DFT results

Ag1 Al1 Cd2 S4 in Pmn2$_1$, No. 31, +3% biaxial strain in the (001) plane by PBE+D3 -> calculated smallest direct gap 1.504 eV
B1 Cr1 Fe1 in Fmmm, No. 69 by DFT-PBE -> density of states within about 0.4 eV of the Fermi level 0.892 states/eV per atom, largest spin moment on one atom 1.108 μB
delta2-molybdenum mononitride, +0.8% biaxial strain in the (11-20) plane by SevenNet-l3i5 (machine-learned potential) -> energy relative to the unstrained cell 2.398 meV/atom, mean in-plane stress, positive in tension 4.717 GPa
Co1 Fe2 Mn1 Ni2 in P2/m, No. 10 by DFT-PBE -> spin polarisation near the Fermi level -44.06 %, largest spin moment on one atom 3.206 μB
cooperite (platinous sulfide), +1.5% biaxial strain in the (100) plane by DFT-PBEsol -> lattice constant c 6.159 Å, density 10.14 g/cm³, mean distance to the nearest neighbour 2.318 Å, shortest distance from Pt to its first shell of neighbours 2.315 Å, longest distance from Pt to its first shell of neighbours 2.329 Å, strain normal to the (100) plane -1.436 % [measured: unstrained PtS (cooperite, P42/mmc): a = 3.47, c = 6.11 Å (298 K, X-ray diffraction), density 10.26 g/cm³]
CdSn2O3 in P21/m by DFT-PBE -> formation energy -1.10 eV/atom
indium trifluoride in R$\bar{3}$c, No. 167, at 10 GPa by PET-MAD-S 1.6 (machine-learned potential) -> lowest optical phonon at the zone centre (negative if imaginary) 55.80 cm⁻¹
ordered Mg$_{0.5}$Zn$_{0.5}$Se in R3m, No. 160, +1.5% uniaxial strain along [11-20] by DFT (LDA) (remark: doubtful: it includes the strain energy of another functional's geometry) -> energy relative to the unstrained cell 2.583 meV/atom
Th2InH4 in I4/mcm by MACE-MPA-0 (machine-learned potential) (remark: without LO-TO splitting) -> highest zone-center phonon 1219 cm-1
Ga1 In1 O3 in Cm, No. 8, +1.6% uniaxial strain along [001], other dimensions held by DFT-PBEsol -> mean distance to the nearest neighbour 1.963 Å, shortest distance from O to its first shell of neighbours 1.873 Å, longest distance from O to its first shell of neighbours 2.194 Å
indium monoarsenide in Pa$\bar{3}$, No. 205 by HSEsol -> calculated band gap 0.00 eV [measured: InAs (sphalerite, F-43m): band gap 0.36 eV (at Γ)]
F6 Fe1 Li1 Ni1 in P321, No. 150 by PBE+U -> lattice constant a 8.696 Å, lattice constant c 4.612 Å
Os2 Si2 Th1 in I4/mmm, No. 139, -1.5% uniaxial strain along [001] by DFT (r2SCAN) (remark: without LO-TO splitting) -> highest zone-center phonon 422 cm-1
ordered W$_{0.5}$Mo$_{0.5}$Te$_2$ in P$\bar{3}$m1, No. 164, +2% biaxial strain in the (0001) plane by rev-vdW-DF2 -> strain normal to the (0001) plane -1.014 %
LiOH in P4/nmm, +1% biaxial strain in the (001) plane by PBE+D3(BJ) -> static dielectric constant 7.0
zincblende niobium(III) nitride by DFT (r2SCAN) -> density of states within about 0.2 eV of the Fermi level 0.654 states/eV per atom, mean Fermi velocity 3.879 10⁵ m/s, energy relative to the P63/mmc structure 447.9 meV/atom
ordered In$_{0.5}$Ga$_{0.5}$P$_{0.5}$Sb$_{0.5}$ in Pmm2, No. 25, +2% biaxial strain in the (001) plane by DFT-PBEsol -> volume 27.4 Å³/atom
ZrWTi2C4 in R-3m, +3% biaxial strain in the (0001) plane by DFT (r2SCAN) -> density of states within about 0.2 eV of the Fermi level 0.287 states/eV per atom, energy relative to the unstrained cell 33.39 meV/atom, mean in-plane stress, positive in tension 15.94 GPa
beta-BiPd, -1.6% biaxial strain in the (100) plane by DFT-PBEsol -> volume 20.7 Å³/atom [measured: unstrained BiPd (Cmc21): volume 20.90 Å³/atom (diffraction)]
lanthanum lutetium oxide in P$\bar{3}$m1, No. 164 by DFT-PBEsol -> elastic Debye temperature 273.9 K
SnSSe in Cc by DFT (r2SCAN) -> density 4.140 g/cm³, mean distance to the nearest neighbour 2.457 Å
ordered InSe$_{0.5}$S$_{0.5}$ in R3m, No. 160, at 6 GPa by PBE+D3(BJ) -> lowest optical phonon at the zone centre (negative if imaginary) 44.96 cm⁻¹
Cd1 Mn1 Te2 in Pmn2$_1$, No. 31 by DFT-PBEsol (remark: not the ground state) -> volume 32.3 Å³/atom
Si2N2O in Cmc21, +1.2% uniaxial strain along [010] by DFT-PBE (remark: without LO-TO splitting) -> highest zone-center phonon 1044 cm-1
B4N3As in Pmm2 by DFT (LDA) -> volume 10.6 Å³/atom
PdSnSb2 in R3m, +2.25% shear strain between [11-20] and [1-100] by DFT-PBEsol -> mean distance to the nearest neighbour 2.648 Å, shortest distance from Pd to its first shell of neighbours 2.584 Å, longest distance from Pd to its first shell of neighbours 2.614 Å
chromic chloride, 2D sheet by HSEsol -> electron affinity 4.27 eV
o-Ni$_4$B$_3$, +0.8% biaxial strain in the (010) plane by PET-OMAD-S (machine-learned potential) -> volume 8.2 Å³/atom [measured: unstrained Ni4B3 (Pnma): volume 8.36 Å³/atom (diffraction)]
Ag2 F14 Hf2 Mn1 in C2/m, No. 12 by DFT (r2SCAN) -> calculated gap between filled and empty bands at the mesh's k-points, which can be wider than the band gap (0 if under 0.1 eV) 0.00 eV
Hg4ZnS5 in I-4m2 by DFT-PBE -> formation energy -0.25 eV/atom
ordered Cd$_{0.5}$Zn$_{0.5}$Cl$_2$ in C2/m, No. 12, +1.2% biaxial strain in the (100) plane by PBE+D3(BJ) -> longest distance from Cd to its first shell of neighbours 2.651 Å, strain normal to the (100) plane -0.990 %
mercury(I) molybdate, 2D sheet by HSE06@PBE -> calculated band gap 3.53 eV